Computed values

Task: estimate the DFT (PBEsol) result for ordered AlAs$_{0.8}$Sb$_{0.2}$ (space group I$\bar{4}$m2) (+0.5% uniaxial strain along [001]).
Answer: volume 24 Å³ per atom

Q: What does r²SCAN0+SOC give for ordered Hf$_{0.75}$Ti$_{0.25}$NBr (space group Pm) (remark: doubtful: it includes the strain energy of another functional's geometry)?
A: The energy of mixing from TiNBr and HfNBr in the R-3m structure is 13.96 meV/atom.

Q: What does HISS give for ScZrSi2Bi2 (space group P4mm)?
A: The volume is 21 Å³ per atom.

Q: What does MN15 give for NaAgYInI6 (space group R3) (+1% biaxial strain in the (0001) plane)?
A: The theoretical smallest direct gap is 4.715 eV.

Task: estimate the PET-OMat-S (machine-learned potential) result for HgMg3SeTe3 (space group P3m1).
Answer: energy of formation -0.8 eV per atom

Q: What does PET-OMat-S (machine-learned potential) give for Ti3Mo2Rh (space group P4/mmm)?
A: The bulk modulus is 174 GPa.

Task: estimate the hybrid DFT (HSE06) result for Sr$_{3}$OSe$_{2}$ (space group P$\bar{3}$m1).
Answer: theoretical band gap 3.0 eV

Task: estimate the PET-OMAD-S (machine-learned potential) result for SnSSe (space group I2$_{1}$2$_{1}$2$_{1}$) (remark: without LO-TO splitting).
Answer: top optical phonon 326 cm⁻¹

Q: What does hybrid DFT (HSE06) give for SrZnSn3 (space group I4mm)?
A: The theoretical band gap is 0.0 eV.

Task: estimate the mBJ result for MgLaNS (space group R3m).
Answer: mean electron mass 0.99 electron masses

Task: estimate the r²SCAN-L result for InBi2Te (space group P-1).
Answer: density of states within about 0.4 eV of the Fermi level 0.283 states/eV per atom

Task: estimate the DFT (r2SCAN) result for V$_{6}$B$_{3}$C (space group Amm2) (on the lattice of Mo6B3C).
Answer: mean distance to the nearest neighbour 2.150 Å and mean distance from the V site to its first shell of neighbours 2.493 Å

Q: What does hybrid DFT (HSE06) give for PbHg$_{4}$Se$_{5}$ (space group Imm2) (on the lattice of PbHg4S5) (remark: doubtful: a control may not isolate what it is meant to, or may not be quite as described)?
A: The theoretical band gap is 1.4 eV.

Q: What does WC give for ordered Mg$_{0.25}$Hg$_{0.25}$Zn$_{0.5}$Te (space group P3m1)?
A: The theoretical smallest direct gap is 0.369 eV.

Q: What does SevenNet-l3i5 (machine-learned potential) give for Ti$_{2}$Cr (space group Cmcm) (-1.5% biaxial strain in the (001) plane, other dimensions held) (remark: without LO-TO splitting)?
A: The top optical phonon is 268 cm⁻¹.

Q: What does rVV10 give for PtTe$_{2}$ (space group I4/mmm)?
A: The energy of formation is 0.2 eV per atom.
In experiments on PtTe2 (P-3m1), the formation enthalpy is -14 kcal/mol (298 K).

Q: What does hybrid DFT (HSE06) give for WH (space group P6$_{3}$/mmc) (-3% biaxial strain in the (0001) plane)?
A: The lowest optical phonon at the zone centre (negative if imaginary) is 148.3 cm⁻¹.

Q: What does DFT (r2SCAN) give for TlGaCl$_{3}$F$_{3}$ (space group P1) (remark: doubtful)?
A: The hole mass (harmonic mean over directions) is 1.867 m_e.

Task: estimate the DFT (r2SCAN) result for ZnInAlO$_{4}$ (space group Imma).
Answer: mean electron mass 0.28 electron masses

Q: What does PET-MAD-S 1.6+D3(BJ) (machine-learned potential) give for Ba$_{4}$Ge$_{3}$O$_{10}$ (space group I4/mmm) (-0.75% uniaxial strain along [110])?
A: The lowest optical phonon at the zone centre (negative if imaginary) is 68.32 cm⁻¹.

Q: What does DFT (r2SCAN) give for ordered In$_{0.75}$Al$_{0.25}$Sb$_{0.75}$As$_{0.25}$ (space group Pmm2)?
A: The volume is 32 Å³ per atom.

Task: estimate the SevenNet-l3i5 (machine-learned potential) result for SrBaZnN2 (space group I4mm).
Answer: shear modulus (Hill average) 19.26 GPa, Young's modulus (Hill average) 51.21 GPa, elastic constant C11 78.66 GPa, elastic constant C12 24.36 GPa, elastic constant C13 37.90 GPa and elastic constant C33 102.0 GPa

Q: What does TM give for ordered Y$_{2}$Se$_{1.5}$S$_{1.5}$ (space group Pmc2$_{1}$) (remark: doubtful: it includes the strain energy of another functional's geometry)?
A: The energy of formation is -2.1 eV per atom.

Task: estimate the PET-OMat-S (machine-learned potential) result for Nb$_{2}$RuAg (space group P4/mmm).
Answer: energy of formation 0.1 eV per atom

Task: estimate the HISS result for ReSTe (space group F-43m).
Answer: volume 21 Å³ per atom
When it is measured, the volume is 21.11 Å³/atom (296 K, diffraction).

Q: What does DFT (r2SCAN) give for MgScIrRh (space group F$\bar{4}$3m)?
A: The energy of formation is -0.8 eV per atom.

Task: estimate the SCAN+rVV10 result for Al3NP2 (space group P3m1) (at 10 GPa).
Answer: theoretical smallest direct gap 0.628 eV

Q: What does DFT (r2SCAN) give for In$_{2}$GaAsSb$_{2}$ (space group P3m1) (-1.5% biaxial strain in the (0001) plane) (remark: without LO-TO splitting)?
A: The top optical phonon is 224 cm⁻¹.

Task: estimate the DFT-LDA result for ordered GaP$_{0.6}$As$_{0.4}$ (space group Cm) (remark: doubtful: it includes the strain energy of another functional's geometry).
Answer: energy of formation -0.4 eV per atom

Task: estimate the HSE12 result for W$_{2}$CrSi$_{2}$C$_{5}$ (space group P3m1) (on the lattice of W2HfSi2C5).
Answer: theoretical band gap 0.0 eV

Task: estimate the DFT (r2SCAN) result for ordered In$_{0.25}$Ga$_{0.25}$Al$_{0.5}$P$_{0.5}$Sb$_{0.5}$ (space group P2) (+2.4% biaxial strain in the (001) plane).
Answer: lowest optical phonon at the zone centre (negative if imaginary) 62.98 cm⁻¹

Task: estimate the DFT (PBEsol) result for Pt$_{2}$MgGa (space group P4/mmm).
Answer: elastic constant C13 141.4 GPa, elastic constant C33 212.9 GPa, elastic constant C44 73.43 GPa, Drude plasma energy (mean over directions) 6.416 eV, Drude plasma energy (in the basal plane) 6.180 eV and Drude plasma energy (along c) 6.865 eV